compound	symmetry	case	functional	remark	result	measured
NbTiPb2O6	No. 123	external pressure of 2.5 GPa	PBEsol	-	V/N 12.5 A^3/atom	-
Na2TaNbO6	Pmm2	-	LAK	-	V/N 12.8 A^3/atom	-
TaBiPb2S6	No. 12	-	RPBE	-	V/N 26.3 A^3/atom	-
hexagonal NiMg2	-	external pressure of 5 GPa	PBE	-	(V − V0)/V0 -6.412 %	-
AlY2BN4	No. 8	-	r2SCAN	-	distance from yttrium to the closest atom in its first coordination shell 2.177 angstrom; longest Y bond length in the first coordination shell 2.811 angstrom	-
ordered Sn0.125Si0.875C	No. 156	-	HSE06@PBE	-	theoretical min. direct gap 3.497 eV	-
ordered Sc0.5In0.5N	No. 156	-	PBEsol	doubtful: it includes the strain energy of another functional's geometry	formation enthalpy -0.96 eV/atom	-
Sn2SeTe	-	sheet	HSE06@PBE	doubtful: the k-points may have missed a band edge, or a crossing of bands	theoretical min. direct gap 1.158 eV	-
Si2Bi2O	I4/mmm	-	MACE-MPA-0 (machine-learned potential)	without LO-TO splitting	highest-frequency Γ mode without LO–TO splitting 974 1/cm	-
B2 AlRu	No. 221	-	r2SCAN	-	lattice parameter a 2.982 angstrom; calculated density 8.019 g/cm3; average nearest-neighbor distance 2.582 angstrom; distance from ruthenium to the closest atom in its first coordination shell 2.582 angstrom; longest Ru bond length in the first coordination shell 2.582 angstrom	a = 2.992 Å (quoted from Fleischer et al.), density 7.95 g/cm³ (B2)
Si-XII	-	(0001) biaxial strain, ε = +2%	LDA	-	E_strain 8.863 meV/atom; mean in-plane normal stress in the tension-positive convention 3.945 GPa	-
WO3	Cmcm	-3% uniaxial strain along [100]	r2SCAN	doubtful	hole conductivity effective mass (directional harmonic mean) 1.575 m0	-
GeSiN2O	Cc	-	r2SCAN	doubtful	hole conductivity effective mass (directional harmonic mean) 5.117 m0	-
Sb2S3	-	sheet, +2% biaxial strain in its plane	BLYP+D3	-	conduction band minimum below the vacuum level 4.76 eV	-
VMg14Na	No. 187	-	PBEsol	-	formation enthalpy 0.12 eV/atom	-
BiSbI6	-	sheet, -0.8% biaxial strain in its plane	WC	-	conduction band minimum below the vacuum level 3.86 eV	-